First-principles data

LDA run on CrMn2Ga in Fm-3m, +2.4% biaxial strain in the (001) plane, other dimensions held finished: net magnetic moment μ = 0.92 μ_B/atom
PBEsol+SOC run on GdAuZn2Ga in I-4m2 finished: net magnetic moment μ = 1.43 μ_B/atom
MS0 run on Pt3Ni2Ag in P4/mmm finished: net magnetic moment μ = 0.49 μ_B/atom
rSCAN run on L12 Co₃Ti, +1.5% (001) biaxial strain (remark: doubtful) finished: net magnetic moment μ = 0.69 μ_B/atom
r2SCAN run on tetragonal cobalt palladium nickel nitride CoPdNi₂N in P4/mmm finished: net magnetic moment μ = 0.67 μ_B/atom
mBEEF run on TiAgF6 in P-1 finished: net magnetic moment μ = 0.12 μ_B/atom
HSE06 run on tetragonal copper manganese selenide Cu₄MnSe₄ in I4̄2m, at 8 GPa finished: net magnetic moment μ = 0.36 μ_B/atom
optB86b-vdW run on orthorhombic Mn-Ni compound Mn₃Ni₂ in Immm (remark: doubtful) finished: net magnetic moment μ = 0.00 μ_B/atom
HSEsol run on VRuAgZn in F-43m finished: net magnetic moment μ = 0.48 μ_B/atom
AM05 run on tetragonal Sc-Zr-Ti-Au compound Sc₂ZrTiAu₈ in I4/mmm finished: net magnetic moment μ = 0.04 μ_B/atom
HISS run on delafossite FeCuO₂ finished: net magnetic moment μ = 1.25 μ_B/atom; vs experiment: saturation moment per atom = 1.25 μB (delafossite, rhombohedral, powder, in a saturating field, 8 K, pulsed-field magnetization)
HSE06 run on MgFe2O3 in C2/m (remark: not the ground state; doubtful) finished: net magnetic moment μ = 0.00 μ_B/atom